Q: What does r2SCAN give for Ti₄C₃N (space group R3̄m)?
A: The plasma frequency along the a axis is 4.8 eV and the c-axis plasma frequency is 3.5 eV.

Task: estimate the r2SCAN result for Ca₂NiPdZn (space group Imm2).
Answer: plasma frequency along the a axis 5.8 eV, plasma frequency along the b axis 4.2 eV and c-axis plasma frequency 4.6 eV

Q: What does r2SCAN give for HfZrC₂ (space group R3̄m)?
A: The plasma frequency ωp is 3.4 eV, the root-mean-square Fermi velocity is 0.69 ×10⁶ m/s, the spin-summed Fermi-level DOS is 0.12 per eV per atom, the EPC constant λ is 0.19, the transport EPC parameter is 0.22 and the phonon energy at which the cumulative transport electron-phonon coupling reaches half its total is 56 meV.

Task: estimate the r2SCAN result for Y3Ni4B4C3 (space group I4/mmm).
Answer: plasma frequency along the a axis 3.4 eV and c-axis plasma frequency 2.6 eV

Task: estimate the r2SCAN result for Nd₅Sb₃ (space group P6₃/mcm).
Answer: plasma frequency along the a axis 2.1 eV and c-axis plasma frequency 3.8 eV

Q: What does r2SCAN give for LaRh₂B₂C (space group I4/mmm)?
A: The plasma frequency ωp is 4.5 eV, the root-mean-square Fermi velocity is 0.56 ×10⁶ m/s, the spin-summed Fermi-level DOS is 0.31 per eV per atom, the EPC constant λ is 0.30, the transport EPC parameter is 0.32 and the phonon energy at which the cumulative transport electron-phonon coupling reaches half its total is 18 meV.

Q: What does r2SCAN give for ZrTiN₂ (space group P4/mmm)?
A: The plasma frequency ωp is 7.7 eV, the root-mean-square Fermi velocity is 0.78 ×10⁶ m/s, the logarithmic average phonon frequency ω_log is 23 meV, the Allen–Dynes root-mean-square phonon frequency ω2 is 32 meV, the product λ⟨ω²⟩ of electron-phonon coupling strength and mean-square phonon energy is 1100 meV² and the phonon energy ħω where cumulative λ(ω) reaches λ/2 is 20 meV.

Task: estimate the r2SCAN result for 4H-Au (space group P63/mmc).
Answer: plasma frequency along the a axis 9.1 eV and c-axis plasma frequency 8.8 eV
Experimentally, Au (Fm-3m) has a plasma energy of 8.45 eV (Drude fit to optical data) and a plasma energy of 8.89 eV (Drude fit to optical data).

Q: What does r2SCAN give for BaNi₂P₂ (space group I4/mmm)?
A: The plasma frequency ωp is 5.0 eV, the root-mean-square Fermi velocity is 0.52 ×10⁶ m/s, the logarithmic average phonon frequency ω_log is 15 meV, the Allen–Dynes root-mean-square phonon frequency ω2 is 21 meV, the product λ⟨ω²⟩ of electron-phonon coupling strength and mean-square phonon energy is 280 meV² and the phonon energy ħω where cumulative λ(ω) reaches λ/2 is 13 meV.

Q: What does r2SCAN give for Sc₂MgRh₃ (space group P4/mmm)?
A: The plasma frequency along the a axis is 4.6 eV and the c-axis plasma frequency is 5.5 eV.

Q: What does r2SCAN give for LaRh6Ge4 (space group P-6m2)?
A: The plasma frequency ωp is 3.1 eV, the root-mean-square Fermi velocity is 0.41 ×10⁶ m/s, the spin-summed Fermi-level DOS is 0.36 per eV per atom, the EPC constant λ is 0.25, the transport EPC parameter is 0.25 and the phonon energy at which the cumulative transport electron-phonon coupling reaches half its total is 18 meV.

Q: What does r2SCAN give for YNi₁₂B₆ (space group R3̄m)?
A: The plasma frequency ωp is 3.3 eV, the root-mean-square Fermi velocity is 0.30 ×10⁶ m/s, the spin-summed Fermi-level DOS is 0.45 per eV per atom, the EPC constant λ is 0.26, the transport EPC parameter is 0.26 and the phonon energy at which the cumulative transport electron-phonon coupling reaches half its total is 24 meV.

Q: What does r2SCAN give for CaGaSn (space group P63/mmc)?
A: The plasma frequency along the a axis is 1.6 eV and the c-axis plasma frequency is 1.9 eV.

Q: What does PBEsol + SOC give for La₆Sn₃O₂ (space group I4/mmm)?
A: The plasma frequency along the a axis is 2.5 eV and the c-axis plasma frequency is 1.1 eV.

Task: estimate the r2SCAN result for HoAu₂ (space group I4/mmm).
Answer: plasma frequency ωp 5.1 eV, root-mean-square Fermi velocity 0.79 ×10⁶ m/s, spin-summed Fermi-level DOS 0.33 per eV per atom, EPC constant λ 0.22, transport EPC parameter 0.22 and phonon energy at which the cumulative transport electron-phonon coupling reaches half its total 8.7 meV

Q: What does r2SCAN give for Ti8AlC4 (space group I4/m)?
A: The plasma frequency ωp is 2.7 eV, the root-mean-square Fermi velocity is 0.25 ×10⁶ m/s, the spin-summed Fermi-level DOS is 0.59 per eV per atom, the EPC constant λ is 0.36, the transport EPC parameter is 0.38 and the phonon energy at which the cumulative transport electron-phonon coupling reaches half its total is 31 meV.

Task: estimate the r2SCAN result for MgTa₃Ru₄ (space group I4/mmm).
Answer: plasma frequency ωp 3.4 eV, root-mean-square Fermi velocity 0.38 ×10⁶ m/s, logarithmic average phonon frequency ω_log 18 meV, Allen–Dynes root-mean-square phonon frequency ω2 19 meV, product λ⟨ω²⟩ of electron-phonon coupling strength and mean-square phonon energy 160 meV² and phonon energy ħω where cumulative λ(ω) reaches λ/2 19 meV

Q: What does PBEsol give for Fe₅Ir (space group P4/mmm)?
A: The spin-resolved plasma frequency (majority channel) is 4.0 eV, the N(EF) for majority spin is 0.56 per eV per atom, the majority-spin electron–phonon coupling constant λ is 0.35, the transport EPC parameter in the majority spin channel is 0.36, the spin-resolved plasma frequency (minority channel) is 2.6 eV and the minority-spin density of states at the Fermi level is 0.44 per eV per atom.

Task: estimate the PBEsol + SOC result for IrIn₂ (space group Fddd).
Answer: plasma frequency ωp 3.8 eV, root-mean-square Fermi velocity 0.43 ×10⁶ m/s, logarithmic average phonon frequency ω_log 9.1 meV, Allen–Dynes root-mean-square phonon frequency ω2 11 meV, product λ⟨ω²⟩ of electron-phonon coupling strength and mean-square phonon energy 76 meV² and phonon energy ħω where cumulative λ(ω) reaches λ/2 9.0 meV

Task: estimate the r2SCAN result for VGaAl2 (space group I4/mmm).
Answer: plasma frequency ωp 1.6 eV, root-mean-square Fermi velocity 0.35 ×10⁶ m/s, spin-summed Fermi-level DOS 0.11 per eV per atom, EPC constant λ 0.04, transport EPC parameter 0.04 and phonon energy at which the cumulative transport electron-phonon coupling reaches half its total 34 meV

Task: estimate the r2SCAN result for Y₂HfN₃ (space group P3̄m1).
Answer: plasma frequency ωp 5.2 eV, root-mean-square Fermi velocity 0.88 ×10⁶ m/s, spin-summed Fermi-level DOS 0.18 per eV per atom, EPC constant λ 0.38, transport EPC parameter 0.45 and phonon energy at which the cumulative transport electron-phonon coupling reaches half its total 50 meV

Task: estimate the r2SCAN result for YCuSi (space group P63/mmc).
Answer: plasma frequency ωp 2.8 eV, root-mean-square Fermi velocity 0.35 ×10⁶ m/s, spin-summed Fermi-level DOS 0.46 per eV per atom, EPC constant λ 0.32, transport EPC parameter 0.35 and phonon energy at which the cumulative transport electron-phonon coupling reaches half its total 19 meV

Task: estimate the PBEsol + SOC result for CaAuIn₂ (space group Cmcm).
Answer: plasma frequency ωp 4.3 eV, root-mean-square Fermi velocity 0.73 ×10⁶ m/s, spin-summed Fermi-level DOS 0.31 per eV per atom, EPC constant λ 0.26, transport EPC parameter 0.26 and phonon energy at which the cumulative transport electron-phonon coupling reaches half its total 10 meV

Task: estimate the r2SCAN result for Mg2Pt (space group I4/mcm).
Answer: plasma frequency ωp 4.4 eV, root-mean-square Fermi velocity 0.73 ×10⁶ m/s, spin-summed Fermi-level DOS 0.27 per eV per atom, EPC constant λ 0.20, transport EPC parameter 0.19 and phonon energy at which the cumulative transport electron-phonon coupling reaches half its total 18 meV

Q: What does r2SCAN give for TaO (space group Pm3̄m)?
A: The plasma frequency ωp is 5.4 eV, the root-mean-square Fermi velocity is 0.72 ×10⁶ m/s, the spin-summed Fermi-level DOS is 0.26 per eV per atom, the EPC constant λ is 0.50, the transport EPC parameter is 0.54 and the phonon energy at which the cumulative transport electron-phonon coupling reaches half its total is 17 meV.

Task: estimate the r2SCAN result for alpha-MgPd3 (space group I4/mmm).
Answer: plasma frequency along the a axis 4.7 eV and c-axis plasma frequency 3.4 eV

Task: estimate the r2SCAN result for ZrVP (space group Pnma).
Answer: plasma frequency ωp 2.7 eV, root-mean-square Fermi velocity 0.32 ×10⁶ m/s, spin-summed Fermi-level DOS 0.43 per eV per atom, EPC constant λ 0.32, transport EPC parameter 0.30 and phonon energy at which the cumulative transport electron-phonon coupling reaches half its total 27 meV

Q: What does r2SCAN give for L12 LaPb3 (space group Pm-3m)?
A: The plasma frequency ωp is 6.6 eV, the root-mean-square Fermi velocity is 0.86 ×10⁶ m/s, the spin-summed Fermi-level DOS is 0.68 per eV per atom, the EPC constant λ is 0.88, the transport EPC parameter is 0.89 and the phonon energy at which the cumulative transport electron-phonon coupling reaches half its total is 6.7 meV.

Task: estimate the r2SCAN result for HfAuGa (space group P-6m2).
Answer: plasma frequency along the a axis 2.6 eV and c-axis plasma frequency 2.1 eV

Task: estimate the r2SCAN result for Ni₂GeSi (space group Pmn2₁).
Answer: plasma frequency along the a axis 5.5 eV, plasma frequency along the b axis 5.5 eV and c-axis plasma frequency 4.8 eV

Q: What does r2SCAN give for Fe2P-type Pd₂Si?
A: The plasma frequency ωp is 4.5 eV, the root-mean-square Fermi velocity is 0.76 ×10⁶ m/s, the logarithmic average phonon frequency ω_log is 9.2 meV, the Allen–Dynes root-mean-square phonon frequency ω2 is 17 meV, the product λ⟨ω²⟩ of electron-phonon coupling strength and mean-square phonon energy is 110 meV² and the phonon energy ħω where cumulative λ(ω) reaches λ/2 is 8.5 meV.
As measured, Pd2Si (P-62m) has a plasma energy of 2.8 eV (Drude fit to optical constants).

Task: estimate the r2SCAN result for Y₄TeS₃ (space group P6₃/mmc).
Answer: plasma frequency ωp 2.6 eV, root-mean-square Fermi velocity 0.43 ×10⁶ m/s, logarithmic average phonon frequency ω_log 16 meV, Allen–Dynes root-mean-square phonon frequency ω2 19 meV, product λ⟨ω²⟩ of electron-phonon coupling strength and mean-square phonon energy 120 meV² and phonon energy ħω where cumulative λ(ω) reaches λ/2 15 meV